Simulation summary

formula	symmetry	case	method	result	lab value
La4Cu4As3P	No. 44	under 6 GPa pressure	r²SCAN	cell parameter a 4.053 Å; unit-cell parameter b 16.79 Å; c 7.030 Å; density 7.397 g/cm3; mean NN distance 2.581 Å; shortest P nearest-neighbour distance 2.277 Å	-
strontium copper tungstate (Sr2CuWO6)	No. 12	-	r²SCAN	cell parameter a 10.06 Å; unit-cell parameter b 5.444 Å; c 5.483 Å; density 6.839 g/cm3; mean NN distance 2.040 Å; β (conventional cell) 123.0 degrees	-
Zr4Ti4CuAg3	No. 8	biaxial ε∥ = -1.5%, (010) plane	r²SCAN	cell parameter a 8.708 Å; unit-cell parameter b 8.983 Å; c 6.070 Å; density 7.068 g/cm3; mean NN distance 2.785 Å; shortest Zr nearest-neighbour distance 2.898 Å	-
La3FeAl2O9	No. 65	uniaxial [010] strain of -0.8%	r²SCAN	cell parameter a 5.417 Å; unit-cell parameter b 16.11 Å; c 3.846 Å; density 6.633 g/cm3; mean NN distance 2.038 Å; shortest La nearest-neighbour distance 2.619 Å	-
Mn2Co4AlGe	No. 123	uniaxial [001] strain of +1.5%	r²SCAN	cell parameter a 3.991 Å; c 5.760 Å; density 8.057 g/cm3; mean NN distance 2.457 Å; shortest Ge nearest-neighbour distance 2.453 Å; maximum first-shell Ge–neighbour separation r_max 2.453 Å	-
Zr7C3N4	No. 166	-	r²SCAN	cell parameter a 3.287 Å; c 56.22 Å; density 6.917 g/cm3; mean NN distance 2.298 Å; shortest C nearest-neighbour distance 2.288 Å; maximum first-shell C–neighbour separation r_max 2.355 Å	-
corundum-type indium(III) oxide	No. 167	-	HSE06	cell parameter a 5.500 Å; c 14.59 Å; density 7.240 g/cm3; mean NN distance 2.128 Å; shortest O nearest-neighbour distance 2.128 Å; maximum first-shell O–neighbour separation r_max 2.257 Å	a = 5.487, c = 14.51 Å (α, corundum), density = 7.3115 g/cm³ (α, corundum)
Pb4CdTe5	I4/mmm	+2% biaxial strain in the (001) plane	HSE06	cell parameter a 4.658 Å; c 31.85 Å; density 7.590 g/cm3; mean NN distance 3.084 Å; shortest Cd nearest-neighbour distance 2.964 Å; maximum first-shell Cd–neighbour separation r_max 3.294 Å	-
YAgSSe	P21	at 6 GPa	HSE06	cell parameter a 4.038 Å; unit-cell parameter b 6.504 Å; c 6.498 Å; density 5.992 g/cm3; mean NN distance 2.622 Å; shortest Y nearest-neighbour distance 2.677 Å	-
CoPt5Zn4	P4/mmm	-	r²SCAN	cell parameter a 2.819 Å; c 17.62 Å; density 15.36 g/cm3; mean NN distance 2.657 Å; shortest Pt nearest-neighbour distance 2.640 Å; maximum first-shell Pt–neighbour separation r_max 2.819 Å	-
Cd3HgS2Te2	Pm	-	HSE06	cell parameter a 7.618 Å; unit-cell parameter b 4.405 Å; c 7.648 Å; density 5.879 g/cm3; mean NN distance 2.630 Å; β (conventional cell) 109.4 degrees	-
L12 Ni3Ge	No. 221	-	r²SCAN	cell parameter a 3.533 Å; density 9.368 g/cm3; mean NN distance 2.498 Å	a = 3.567 Å (Cu3Au type)
Ru3CoNiAl5	No. 99	under 8 GPa pressure	PBEsol	cell parameter a 2.911 Å; c 14.30 Å; density 7.616 g/cm3; mean NN distance 2.494 Å	-
iodine trichloride (ICl3)	No. 2	under 1 GPa pressure	HSE06+D3	cell parameter a 5.401 Å; unit-cell parameter b 5.724 Å; c 8.262 Å; density 3.272 g/cm3; mean NN distance 2.427 Å; shortest I nearest-neighbour distance 2.336 Å	ICl3 (P-1): a = 5.48 Å (X-ray diffraction, on the paper's own axes); ICl3 (triclinic, P-1) at ambient pressure: density = 3.2 g/cm³ (298 K)
GaAl3PSb3	No. 160	-	r²SCAN	cell parameter a 4.253 Å; c 41.67 Å; density 4.174 g/cm3; mean NN distance 2.555 Å	-
orthorhombic silicon disulfide	No. 72	uniaxial [001] strain of +1%	HSE06+D3	cell parameter a 5.573 Å; c 5.590 Å; density 1.938 g/cm3; mean NN distance 2.130 Å; shortest S nearest-neighbour distance 2.130 Å; maximum first-shell S–neighbour separation r_max 2.130 Å	SiS2 (Ibam): a = 5.564 Å (structure determination, on the paper's own axes); unstrained SiS2 (Ibam): density = 2020 kg/m³, or 2.02 g/cm³ (298 K)
C4H7BrINS2	No. 9	under 6 GPa pressure	r2SCAN+D3(BJ)	cell parameter a 13.94 Å; unit-cell parameter b 5.631 Å; c 11.03 Å; density 3.164 g/cm3; mean NN distance 1.370 Å; shortest H nearest-neighbour distance 1.078 Å	C4H7BrINS2 (Cc): a = 15.687, b = 5.807, c = 12.675 Å (293 K, X-ray diffraction, on the paper's own axes)
C16H6F4N2O2	No. 14	under 6 GPa pressure	r2SCAN+D3(BJ)	cell parameter a 12.56 Å; unit-cell parameter b 4.330 Å; c 10.32 Å; density 2.227 g/cm3; mean NN distance 1.217 Å; shortest C nearest-neighbour distance 1.076 Å	C16H6F4N2O2 (P21/c): a = 12.708, b = 4.634, c = 11.596 Å (single crystal, 100 K, synchrotron single-crystal X-ray diffraction, on the paper's own axes)
CuAgTlAlS4	I-4	-	HSE06	cell parameter a 5.680 Å; c 10.82 Å; density 5.054 g/cm3; mean NN distance 2.345 Å	-
Hf3Zr2SSe9	No. 156	-	r2SCAN+D3(BJ)	cell parameter a 3.747 Å; c 30.78 Å; density 6.480 g/cm3; mean NN distance 2.656 Å	-
HgGaCl4	No. 2	-	HSE06+D3	cell parameter a 6.549 Å; c 9.443 Å; density 3.880 g/cm3; mean NN distance 2.237 Å; shortest Ga nearest-neighbour distance 2.156 Å; maximum first-shell Ga–neighbour separation r_max 2.273 Å	-
HfNi3Si4	No. 6	biaxial ε∥ = -3%, (010) plane	r²SCAN	cell parameter a 4.813 Å; unit-cell parameter b 3.602 Å; c 6.297 Å; density 7.346 g/cm3; mean NN distance 2.318 Å; shortest Ni nearest-neighbour distance 2.242 Å	-
YNiCu	No. 51	-	r²SCAN	cell parameter a 4.023 Å; unit-cell parameter b 3.702 Å; c 7.121 Å; density 6.612 g/cm3; mean NN distance 2.524 Å	-
MoPd	No. 51	biaxial ε∥ = +3%, (100) plane	r²SCAN	cell parameter a 4.375 Å; unit-cell parameter b 2.800 Å; c 5.105 Å; density 10.75 g/cm3; mean NN distance 2.722 Å; shortest Pd nearest-neighbour distance 2.738 Å	-
NaFeAlH6	P312	+0.75% biaxial strain in the (0001) plane	HSE06	cell parameter a 4.317 Å; c 5.053 Å; density 2.278 g/cm3; mean NN distance 1.688 Å; shortest Fe nearest-neighbour distance 1.599 Å; maximum first-shell Fe–neighbour separation r_max 1.599 Å	-
Ba2La2Cu2Se3S3	No. 6	biaxial ε∥ = +1.5%, (001) plane	HSE06	cell parameter a 9.108 Å; unit-cell parameter b 4.266 Å; c 9.012 Å; density 4.924 g/cm3; mean NN distance 2.726 Å; shortest Cu nearest-neighbour distance 2.332 Å	-
Fe2Pt2Ni3	Cmmm	-0.5% uniaxial strain along [100]	PBEsol	cell parameter a 3.823 Å; unit-cell parameter b 17.23 Å; c 2.595 Å; density 13.17 g/cm3; mean NN distance 2.426 Å; shortest Pt nearest-neighbour distance 2.526 Å	-
BaAg2SnSe3Te	No. 1	biaxial ε∥ = -1%, (001) plane	r²SCAN	cell parameter a 6.669 Å; unit-cell parameter b 6.696 Å; c 6.896 Å; density 5.835 g/cm3; mean NN distance 2.676 Å; shortest Te nearest-neighbour distance 2.676 Å	-
SrPtCuGa2	No. 129	biaxial ε∥ = +1.5%, (001) plane	r²SCAN	cell parameter a 4.475 Å; c 9.736 Å; density 8.273 g/cm3; mean NN distance 2.666 Å; shortest Sr nearest-neighbour distance 3.269 Å; maximum first-shell Sr–neighbour separation r_max 3.755 Å	-
Pd5Ag	No. 12	biaxial ε∥ = -2%, (001) plane	r²SCAN	cell parameter a 4.738 Å; unit-cell parameter b 8.173 Å; c 4.910 Å; density 11.85 g/cm3; mean NN distance 2.716 Å; shortest Pd nearest-neighbour distance 2.712 Å	-
Ni2Te	Cmcm	-	rVV10	cell parameter a 3.675 Å; unit-cell parameter b 15.98 Å; c 3.713 Å; density 7.461 g/cm3; mean NN distance 2.513 Å	-
Ca3SnF2	Cmcm	at 1.5 GPa	HSE06	cell parameter a 8.929 Å; unit-cell parameter b 11.50 Å; c 5.244 Å; density 3.416 g/cm3; mean NN distance 2.446 Å; shortest Sn nearest-neighbour distance 3.305 Å	-